Formula, Space group, System, Theory, Result, expt.
Zn2As2O7, C2/m, -, r2SCAN+rVV10, energy of formation -1.52 eV/atom, -
tetragonal CsAuBr3 perovskite, I4/mmm, -, r2SCAN+rVV10, density 5.69 g/cm³; energy above competing phases -47 meV/atom; cohesive energy 2.83 eV/atom, -
TiTaNi₆, No. 187, -, r2SCAN, calculated band gap 0.00 eV, -
CdMn₄O₅, No. 166, -, r2SCAN+U, calculated least direct gap 1.02 eV, -
Li₃NiF₅, No. 1, -, r2SCAN+U, volume 9.4 Å³/atom, -
ZnS₂O₇, No. 2, -, PBE, net moment 0.00 μB/atom, -
Na3MoS3, C2/m, -, r2SCAN, volume 22.9 Å³/atom, -
Fe2MnSn, Cmcm, -, PBE, density 8.40 g/cm³; energy above competing phases 80 meV/atom; cohesive energy 4.15 eV/atom; states at Fermi level 0.58 per eV per atom, -
Ag₂HgI₄, No. 82, -, HSE06, calculated least direct gap 2.21 eV, "Ag2HgI4 (I-4): band gap 2.45 eV (nanostructure, diffuse reflectance)"
CrAsO₃, No. 62, -, r2SCAN+U, net moment 0.00 μB/atom, -
Li₂CrF₆, No. 14, -, a test of r2SCAN+U's magnetic order (no splitting calculated), mean altermagnetic splitting in HSE06 0.000 eV, -
Li₂WO₄-IV, No. 15, -, PBE, volume 10.7 Å³/atom, volume 10.36 Å³/atom (diffraction)
Na₂CdO₂, No. 60, -, r2SCAN, net moment 0.00 μB/atom, -
Rb₂BaBr₄, No. 122, -, PBE, density 3.95 g/cm³; energy above competing phases 20 meV/atom; cohesive energy 3.24 eV/atom, -
Pt₃Ag, No. 139, -, r2SCAN, largest atomic moment 0.28 μB; magnetisation 0.13 T; size of the spin polarisation at Fermi level 12 %; lead of parallel spins over the best other order 2 meV per magnetic atom, -
BeAl2O4, P-3m1, -, HSE06, net moment 0.00 μB/atom, -
Rb2LiLuSb2, Ibam, -, HSE06, calculated least direct gap 1.75 eV, -
RbAuS, C2/c, -, r2SCAN+rVV10, energy of formation -0.81 eV/atom, -
SbAsF₈, No. 1, -, r2SCAN+D4, density 3.62 g/cm³; energy above competing phases 16 meV/atom, -
Y₂CBr₂, No. 164, -, r2SCAN+rVV10, energy of formation -1.56 eV/atom, -
Zr3Si2, P4/mbm, -, PBE, energy of formation -0.90 eV/atom, formation enthalpy -0.798 eV/atom (298 K)
GdY2As2, R-3m, -, r2SCAN, largest atomic moment 7.07 μB; magnetisation 0.00 T; size of the spin polarisation at Fermi level 0.0 %; lead of parallel spins over the best other order -43 meV per magnetic atom, -
Cr₃GeN, No. 113, -, PBE, energy of formation -0.25 eV/atom, -
AlOCl, No. 59, orbitals: Al Cl O, r2SCAN+D4, share of O p at the top of a free layer's filled states 0.0 %; share of Al s at the bottom of a free layer's empty states 55 %; share of Al p at the bottom of a free layer's empty states 2 %; share of Cl s at the bottom of a free layer's empty states 9 %; share of Cl p at the bottom of a free layer's empty states 10 %; share of O s at the bottom of a free layer's empty states 13 %, -